- Mg1 Sb1 Sr1 [I4/mmm, tetragonal], at 4 gigapascals: HSE06 hybrid DFT calculated energy gap 0.00 eV
- Al1 Ga1 Sr1 Te4 [P4/nbm, tetragonal]: DFT-LDA calculated energy gap 0.65 eV
- Ge2 La1 Mg1 Zn2 [P-3m1, trigonal]: TM calculated energy gap 0.00 eV
- Al1 Ge1 [P-1, triclinic]: DFT (PBEsol) calculated energy gap 0.00 eV
- Fe2 Pd1 Pt1 [P4/mmm, tetragonal], +0.8% equibiaxial strain in (001): HISS (remark: doubtful: it relaxed to a cell whose proportions differ from the given one's by over 8%) calculated energy gap 0.00 eV
- Al1 Na1 Se2 [C2/c, monoclinic], +0.8% equibiaxial strain in (001): HISS calculated energy gap 4.07 eV
- Cs2 O5 P2 S1 [Imm2, orthorhombic]: HSE06 hybrid DFT calculated energy gap 5.55 eV
- N [Cmcm, orthorhombic]: DFT-LDA calculated energy gap 7.01 eV [observed: N2 (Pa-3): optical gap = 8.5 eV (film, 6 K, VUV absorption)]
- Ge3 S5 Se1 [Cm, monoclinic], +3% equibiaxial strain in (001): rVV10 calculated energy gap 0.16 eV
- Cu1 Ga1 Ir1 Mg1 [F-43m, cubic]: HSE06 hybrid DFT calculated energy gap 0.00 eV
- As1 Rb3 [Fm-3m, cubic]: DFT (PBEsol) calculated energy gap 0.33 eV
- wurtzite-stannite Cu2ZnSiS4, at 10 gigapascals: DFT (PBEsol) calculated energy gap 1.78 eV [observed: Cu2ZnSiS4 (orthorhombic, wurtzite-derived, Pmn21) at ambient pressure: band gap = 3.04 eV]
- Hg4 Mg1 S1 Te4 [I-4m2, tetragonal], -0.75% equibiaxial strain in (001): B3PW91 calculated energy gap 0.72 eV
- Ag2 Al3 [I4/mmm, tetragonal], in the Ru2Al3 lattice: HSE06 hybrid DFT calculated energy gap 0.00 eV
- Lu5YO9 [P31m], on the lattice of La5YO9: r²SCAN0 calculated energy gap 5.53 eV
- Co1 Ni5 [P4/mmm, tetragonal], +0.8% [110] uniaxial strain: r2SCAN meta-GGA calculated energy gap 0.00 eV
- Ge2BiGaSe5 [Cm]: HSE06 hybrid DFT calculated energy gap 1.23 eV
- ordered Mg0.5Zn0.5O [R3m, rhombohedral], -1.5% equibiaxial strain in (0001): M06-HF calculated energy gap 11.02 eV [observed: Mg0.5Zn0.5O (alloy, P63mc): band gap = 4.5 eV (film)]
- InGa2PSb2 [I-4m2]: r2SCAN meta-GGA calculated energy gap 0.24 eV
- CsAlSeS [Ama2], +1% uniaxial strain along [001]: r²SCAN50 calculated energy gap 6.34 eV
- SrRu2SiAs [I4mm]: HISS calculated energy gap 0.00 eV
- NiPt2Co [P4/mmm]: HSE12 calculated energy gap 0.00 eV
- CoPS [P213]: HSE06 hybrid DFT calculated energy gap 2.08 eV [observed: CoPS (pyrite-type derivative, tetragonal): band gap = 0.4 eV (298 K)]
- ordered Ge0.5Si2.5C [R3m, rhombohedral]: r²SCAN+SOC calculated energy gap 0.00 eV